[PBE0@PBE] baddeleyite (zirconia): computed energy gap = 6.3 eV; vs measured: band gap = 5.5 eV
[DFT (PBE)] InNO4 (space group P3221): computed E_g^dir = 1.899 eV